Computed values

crystal  symmetry  system  functional  remark  highest optical phonon frequency at Γ [cm⁻¹]  experiment
AlH3  R-3c  -0.8% biaxial strain in the (0001) plane  DFT-PBE  without LO-TO splitting  1979  -
cubic MnAl  Pm-3m  -  DFT-PBEsol  without LO-TO splitting  347  -
monoclinic Ge<sub>3</sub>TiO<sub>8</sub>  C2/m  in the unit cell of Ge<sub>3</sub>SiO<sub>8</sub>  DFT-PBEsol  without LO-TO splitting  896  -
LiRuN  P63mc  +2.4% biaxial strain in the (0001) plane, other dimensions held  DFT-PBEsol  without LO-TO splitting  604  -
ZrTiO4  I-4m2  +1% uniaxial strain along [110], other dimensions held  rigid-ion Morse (force field)  without LO-TO splitting  916  unstrained ZrTiO4 (zirconium titanate, Zr/Ti disordered, Pbcn): highest zone-centre phonon 790 cm⁻¹ (powder, Raman spectroscopy)
rutile (TiO<sub>2</sub>)  -  -1% isotropic strain within the (001) plane  DFT-r2SCAN  without LO-TO splitting  831  unstrained TiO2 (rutile, P42/mnm): highest zone-centre phonon 24.78 THz (B2g mode, Raman scattering)
orthorhombic MgZn<sub>3</sub>O<sub>4</sub>  Pmm2  +0.75% isotropic strain within the (001) plane  DFT-PBE  without LO-TO splitting  530  -
cubic IrNiSi  F-43m  -  DFT-PBE  without LO-TO splitting  258  -